Calculations on ordered MgTe0.5Se0.5 in R3m, #160 with r2SCAN+rVV10 shifted to the HSE06 gap yield a RI (long-wavelength limit) of 2.20, an ion-clamped dielectric constant of 4.84, an optical constant n at 589 nm of 2.31, a birefringence in the long-wavelength limit of 0.007, a birefringence at 589 nm of 0.010 and a direct absorption edge (α = 1 μm⁻¹) of 3.16 eV. Calculations on Cu4Mg2V6O21 in P1, #1 with r2SCAN shifted to the HSE06 gap yield a RI (long-wavelength limit) of 2.00, an ion-clamped dielectric constant of 4.01, an optical constant n at 589 nm of 2.07, a birefringence in the long-wavelength limit of 0.180, a birefringence at 589 nm of 0.204 and an Abbe value of 21. Calculations on CoFe2Br8 in C2/m, #12 with r2SCAN+U+rVV10 shifted to the HSE06 gap yield a RI (long-wavelength limit) of 2.04, an ion-clamped dielectric constant of 4.18, an optical constant n at 589 nm of 2.20, a birefringence in the long-wavelength limit of 0.180, a birefringence at 589 nm of 0.274 and an Abbe value of 6.4. Calculations on Li2UNpN4 in I-4m2 with r2SCAN shifted to the HSE06 gap yield a RI (long-wavelength limit) of 2.93, an ion-clamped dielectric constant of 8.60, an optical constant n at 589 nm of 3.71, a birefringence in the long-wavelength limit of 0.072, a birefringence at 589 nm of 0.670 and a direct absorption edge (α = 1 μm⁻¹) of 2.09 eV. With r2SCAN+rVV10 shifted to the HSE06 gap, we obtain for RbNaLaBr5 in C2/c, #15 a RI (long-wavelength limit) of 1.69, an ion-clamped dielectric constant of 2.86, an optical constant n at 589 nm of 1.72, a birefringence in the long-wavelength limit of 0.025, a birefringence at 589 nm of 0.027 and an Abbe value of 31. Calculations on Ba2FeTeO6 in C2/m, #12 with r2SCAN+U shifted to the HSE06 gap yield a RI (long-wavelength limit) of 1.99, an ion-clamped dielectric constant of 3.96, an optical constant n at 589 nm of 2.04, a birefringence in the long-wavelength limit of 0.027, a birefringence at 589 nm of 0.042 and a direct absorption edge (α = 1 μm⁻¹) of 2.90 eV. Measurements on LaBO3 (Pnma) find a refractive index of 1.877 (powder, at 589 nm, middle principal value, grain immersion in white light). Calculations on H-LaBO3 with r2SCAN shifted to the HSE06 gap yield a RI (long-wavelength limit) of 1.80, an ion-clamped dielectric constant of 3.23, an optical constant n at 589 nm of 1.82, a birefringence in the long-wavelength limit of 0.111, a birefringence at 589 nm of 0.116 and an Abbe value of 59. With r2SCAN+rVV10 shifted to the HSE06 gap, we obtain for BaCuPuTe3 in Cmcm a RI (long-wavelength limit) of 2.97, an ion-clamped dielectric constant of 8.79, an optical constant n at 589 nm of 2.96, a birefringence in the long-wavelength limit of 0.268, a birefringence at 589 nm of 0.229 and a direct absorption edge (α = 1 μm⁻¹) of 1.16 eV. With r2SCAN+U+rVV10 shifted to the HSE06 gap, we obtain for TlMoBr6 in P-1, #2 a RI (long-wavelength limit) of 2.67, an ion-clamped dielectric constant of 7.14, an optical constant n at 589 nm of 2.41, a birefringence in the long-wavelength limit of 0.152, a birefringence at 589 nm of 0.318 and a direct absorption edge (α = 1 μm⁻¹) of 1.06 eV. Calculations on AlH3 in R-3c, #167 with r2SCAN shifted to the HSE06 gap yield a RI (long-wavelength limit) of 1.98, an ion-clamped dielectric constant of 3.90, an optical constant n at 589 nm of 2.03, a birefringence in the long-wavelength limit of 0.024, a birefringence at 589 nm of 0.028 and an Abbe value of 27. Calculations on KSrCeCl6 in P-31c, #163 with r2SCAN+U shifted to the HSE06 gap yield a RI (long-wavelength limit) of 1.54, an ion-clamped dielectric constant of 2.38, an optical constant n at 589 nm of 1.56, a birefringence in the long-wavelength limit of 0.023, a birefringence at 589 nm of 0.024 and an Abbe value of 61. Calculations on FeAuBr3Cl in P1, #1 with r2SCAN+U+rVV10 shifted to the HSE06 gap yield a RI (long-wavelength limit) of 2.10, an ion-clamped dielectric constant of 4.42, an optical constant n at 589 nm of 2.55, a birefringence in the long-wavelength limit of 0.248, a birefringence at 589 nm of 0.693 and a direct absorption edge (α = 1 μm⁻¹) of 2.09 eV. Calculations on SrCaZnSbAs in Cmc21 with r2SCAN+rVV10 shifted to the HSE06 gap yield a RI (long-wavelength limit) of 3.23, an ion-clamped dielectric constant of 10.4, an optical constant n at 589 nm of 3.78, a birefringence in the long-wavelength limit of 0.121, a birefringence at 589 nm of 0.093 and a direct absorption edge (α = 1 μm⁻¹) of 1.06 eV. With r2SCAN shifted to the HSE06 gap, we obtain for YIrZn4 in F-43m, #216 a RI (long-wavelength limit) of 4.60, an ion-clamped dielectric constant of 21.1, an optical constant n at 589 nm of 5.88, a direct absorption edge (α = 1 μm⁻¹) of 1.27 eV, a calculated absorption edge offset above E_g of 0.28 eV and a direct absorption edge (α = 10 μm⁻¹) of 1.50 eV. Calculations on InS in R3m with r2SCAN shifted to the HSE06 gap yield a RI (long-wavelength limit) of 3.15, an ion-clamped dielectric constant of 9.93, an optical constant n at 589 nm of 4.50, a birefringence in the long-wavelength limit of 0.215, a birefringence at 589 nm of 0.115 and a direct absorption edge (α = 1 μm⁻¹) of 1.91 eV. Calculations on CsBr4Cl in I4_1/amd, #141 with r2SCAN+rVV10 shifted to the HSE06 gap yield a RI (long-wavelength limit) of 2.56, an ion-clamped dielectric constant of 6.55, an optical constant n at 589 nm of 3.87, a birefringence in the long-wavelength limit of 1.302, a birefringence at 589 nm of 2.962 and a direct absorption edge (α = 1 μm⁻¹) of 2.37 eV. With r2SCAN+U shifted to the HSE06 gap, we obtain for Na3CoO3 in P-1, #2 a RI (long-wavelength limit) of 1.75, an ion-clamped dielectric constant of 3.07, an optical constant n at 589 nm of 1.81, a birefringence in the long-wavelength limit of 0.190, a birefringence at 589 nm of 0.226 and an Abbe value of 15. Calculations on C22H28Br2N4O2PtS2 in P-1, #2 with r2SCAN+rVV10 shifted to the HSE06 gap yield a RI (long-wavelength limit) of 1.86, an ion-clamped dielectric constant of 3.46, an optical constant n at 589 nm of 1.93, a birefringence in the long-wavelength limit of 0.331, a birefringence at 589 nm of 0.394 and an Abbe value of 15. With r2SCAN shifted to the HSE06 gap + spin-orbit coupling, we obtain for Ca2ZnBiSb in Pmmn a RI (long-wavelength limit) of 4.05, an ion-clamped dielectric constant of 16.4, an optical constant n at 589 nm of 4.30, a birefringence in the long-wavelength limit of 1.029, a birefringence at 589 nm of 0.451 and a direct absorption edge (α = 1 μm⁻¹) of 0.37 eV. With r2SCAN shifted to the HSE06 gap, we obtain for Ba2H3Br in P-3m1, #164 a RI (long-wavelength limit) of 1.97, an ion-clamped dielectric constant of 3.88, an optical constant n at 589 nm of 2.05, a birefringence in the long-wavelength limit of 0.057, a birefringence at 589 nm of 0.079 and an Abbe value of 16. Calculations on Fe21O23 in P1, #1 with r2SCAN+U shifted to the HSE06 gap yield a RI (long-wavelength limit) of 2.28, an ion-clamped dielectric constant of 5.18, an optical constant n at 589 nm of 2.41, a birefringence in the long-wavelength limit of 0.096, a birefringence at 589 nm of 0.192 and a direct absorption edge (α = 1 μm⁻¹) of 1.74 eV. Calculations on Cu2MgSnTe4 in I-42m, #121 with r2SCAN+rVV10 shifted to the HSE06 gap yield a RI (long-wavelength limit) of 3.21, an ion-clamped dielectric constant of 10.3, an optical constant n at 589 nm of 2.87, a birefringence in the long-wavelength limit of 0.193, a birefringence at 589 nm of 0.287 and a direct absorption edge (α = 1 μm⁻¹) of 0.96 eV. Calculations on KNaCuP in P2_1/m, #11 with r2SCAN shifted to the HSE06 gap yield a RI (long-wavelength limit) of 2.56, an ion-clamped dielectric constant of 6.54, an optical constant n at 589 nm of 3.42, a birefringence in the long-wavelength limit of 0.626, a birefringence at 589 nm of 2.102 and a direct absorption edge (α = 1 μm⁻¹) of 1.98 eV. With r2SCAN+rVV10 shifted to the HSE06 gap, we obtain for C30H41KO6Si in R3m, #160 a RI (long-wavelength limit) of 1.63, an ion-clamped dielectric constant of 2.65, an optical constant n at 589 nm of 1.66, a birefringence in the long-wavelength limit of 0.067, a birefringence at 589 nm of 0.075 and an Abbe value of 30.